DFT results

[PBEsol] PtNi₃GeSi₃ (space group Pm): lattice constant a = 5.277 Å, lattice constant b = 3.434 Å, lattice constant c = 5.712 Å, density = 8.473 g/cm³, mean distance to the nearest neighbour = 2.317 Å, β of the conventional cell = 90.11 °
[PBE+D3(BJ)] NbWSe2Te2 (space group P3m1): lattice constant a = 3.450 Å, lattice constant c = 13.07 Å, density = 8.506 g/cm³, mean distance to the nearest neighbour = 2.627 Å, shortest distance from Nb to its first shell of neighbours = 2.577 Å, longest distance from Nb to its first shell of neighbours = 2.774 Å
[PBEsol] ordered Si₀.₅Ge₀.₅ (space group P2₁/m), (001) biaxial strain, ε = +1%: lattice constant a = 5.589 Å, lattice constant b = 3.962 Å, lattice constant c = 7.812 Å, density = 3.867 g/cm³, mean distance to the nearest neighbour = 2.382 Å, shortest distance from Si to its first shell of neighbours = 2.356 Å
[r2SCAN] ordered Cd₀.₅Zn₀.₅S₀.₇₅Se₀.₂₅ (space group P3m1): lattice constant a = 4.020 Å, lattice constant c = 13.27 Å, density = 4.745 g/cm³, mean distance to the nearest neighbour = 2.435 Å
[PBEsol] GeSiO4 (space group P21), at 12 GPa: lattice constant a = 4.495 Å, lattice constant b = 4.477 Å, lattice constant c = 6.381 Å, density = 4.261 g/cm³, mean distance to the nearest neighbour = 1.660 Å, shortest distance from Si to its first shell of neighbours = 1.615 Å
[PBEsol] berlinite (AlPO₄) (space group P3₁21), +3% [112̄0] uniaxial strain: lattice constant a = 5.009 Å, lattice constant c = 10.99 Å, density = 2.503 g/cm³, mean distance to the nearest neighbour = 1.570 Å, shortest distance from O to its first shell of neighbours = 1.533 Å, longest distance from O to its first shell of neighbours = 1.536 Å [lab value: unstrained AlPO4 (berlinite, P3121): a = 4.942 Å (298 K, X-ray diffraction); unstrained AlPO4 (trigonal, P3121): density 2.566 g/cm³ (293 K)]
[PBEsol] ordered Mg₀.₅Zn₀.₅O (space group P3m1), pressure: 10 GPa: lattice constant a = 3.217 Å, lattice constant c = 4.948 Å, density = 4.556 g/cm³, mean distance to the nearest neighbour = 1.930 Å, shortest distance from Zn to its first shell of neighbours = 1.939 Å, longest distance from Zn to its first shell of neighbours = 1.950 Å
[r2SCAN] Ag2Al3 (space group P-3m1), -1.5% uniaxial strain along [0001]: lattice constant a = 4.366 Å, lattice constant c = 5.292 Å, density = 5.638 g/cm³, mean distance to the nearest neighbour = 2.564 Å, shortest distance from Al to its first shell of neighbours = 2.536 Å, longest distance from Al to its first shell of neighbours = 3.130 Å
[PBEsol] In2GeGa2Te5 (space group R3m), -1% biaxial strain in the (0001) plane: lattice constant a = 4.198 Å, lattice constant c = 51.89 Å, density = 6.791 g/cm³, mean distance to the nearest neighbour = 2.954 Å, shortest distance from Te to its first shell of neighbours = 2.876 Å, longest distance from Te to its first shell of neighbours = 3.080 Å
[PBE] ordered K₀.₅Li₀.₅NbO₃ (space group R3), (0001) biaxial strain, ε = -2%: lattice constant a = 5.250 Å, lattice constant c = 19.09 Å, density = 3.585 g/cm³, mean distance to the nearest neighbour = 1.977 Å, shortest distance from K to its first shell of neighbours = 2.701 Å, longest distance from K to its first shell of neighbours = 2.842 Å
[PBE] Si2CN4 (space group Aea2), +2.4% biaxial strain in the (001) plane: lattice constant a = 5.661 Å, lattice constant b = 14.34 Å, lattice constant c = 4.832 Å, density = 2.103 g/cm³, mean distance to the nearest neighbour = 1.516 Å, shortest distance from C to its first shell of neighbours = 1.222 Å [lab value: Si2CN4 (Aea2): a = 5.44, b = 13.58, c = 4.81 Å (powder, diffraction, on the paper's own axes)]
[PBE] MgIn₂N₂ (space group R3̄m): lattice constant a = 3.336 Å, lattice constant c = 23.29 Å, density = 6.256 g/cm³, mean distance to the nearest neighbour = 2.263 Å
[PBE] Hf₃P₂S₃ (space group P6̄2m): lattice constant a = 7.106 Å, lattice constant c = 3.568 Å, density = 7.381 g/cm³, mean distance to the nearest neighbour = 2.566 Å, shortest distance from Hf to its first shell of neighbours = 2.486 Å, longest distance from Hf to its first shell of neighbours = 2.808 Å
[LDA] PdPTe (space group Cm): lattice constant a = 6.905 Å, lattice constant b = 3.630 Å, lattice constant c = 4.605 Å, density = 7.640 g/cm³, mean distance to the nearest neighbour = 2.461 Å, β of the conventional cell = 93.65 °
[PBEsol] PdNi₅Al₆ (space group C2/m), (010) biaxial strain, ε = +0.75%: lattice constant a = 8.275 Å, lattice constant b = 5.722 Å, lattice constant c = 6.520 Å, density = 6.365 g/cm³, mean distance to the nearest neighbour = 2.486 Å, shortest distance from Ni to its first shell of neighbours = 2.478 Å
[PBE+U] RbKCoF₅ (space group C2/m): lattice constant a = 13.38 Å, lattice constant b = 5.921 Å, lattice constant c = 7.547 Å, β of the conventional cell = 118.0 °
[PBE] 21R-ZnS (space group R3m): lattice constant a = 3.848 Å, lattice constant c = 66.14 Å, density = 4.006 g/cm³, mean distance to the nearest neighbour = 2.358 Å [lab value: a = 3.82, c = 65.52 Å (21R, hexagonal axes); ZnS (phase not stated): density 4.09 g/cm³ (Irtran 2)]
[PBE] KScCd₂F₈ (space group Cm), -1.5% [010] uniaxial strain: lattice constant a = 17.76 Å, lattice constant b = 4.062 Å, lattice constant c = 6.618 Å, density = 3.253 g/cm³, mean distance to the nearest neighbour = 2.104 Å, shortest distance from Sc to its first shell of neighbours = 1.933 Å
[PBEsol] YTaO₄ (space group P4̄m2), pressure: 3 GPa: lattice constant a = 3.541 Å, lattice constant c = 5.280 Å, density = 8.375 g/cm³, mean distance to the nearest neighbour = 2.096 Å, shortest distance from Ta to its first shell of neighbours = 2.025 Å, longest distance from Ta to its first shell of neighbours = 2.251 Å [lab value: YTaO4 (phase not stated) at ambient pressure: density 7.5 g/cm³ (Nb-activated phosphor)]
[PBE] Mg₃Al₂N₄ (space group C2/c): lattice constant a = 9.996 Å, lattice constant b = 7.261 Å, lattice constant c = 5.482 Å, density = 3.053 g/cm³, mean distance to the nearest neighbour = 1.985 Å, β of the conventional cell = 90.32 ° [lab value: Mg3Al2N4 (hexagonal): density 3.05 g/cm³]
[PBEsol] LuBO3 (space group Pnma), at 3 GPa (remark: doubtful): lattice constant a = 5.326 Å, lattice constant b = 4.891 Å, lattice constant c = 7.458 Å, mean distance from the Lu site to its 9 nearest neighbours = 2.385 Å
[PBE] CoNiB (space group Ima2), (001) biaxial strain, ε = -1.5%: lattice constant a = 4.146 Å, lattice constant b = 4.899 Å, lattice constant c = 5.054 Å, density = 8.311 g/cm³, mean distance to the nearest neighbour = 2.101 Å, shortest distance from Ni to its first shell of neighbours = 2.112 Å
[PBE] BaSr₂Ru₃O₉ (space group Cmmm), (100) biaxial strain, ε = -4.5%: lattice constant a = 5.873 Å, lattice constant b = 16.14 Å, lattice constant c = 3.823 Å, density = 6.962 g/cm³, mean distance to the nearest neighbour = 2.094 Å, shortest distance from Sr to its first shell of neighbours = 2.631 Å
[PBEsol] cubic Na₃Sb (space group Fm3̄m): lattice constant a = 7.459 Å, density = 3.053 g/cm³, mean distance to the nearest neighbour = 3.230 Å [lab value: Na3Sb (hexagonal, P63/mmc): density 2.67 g/cm³ (calculated density)]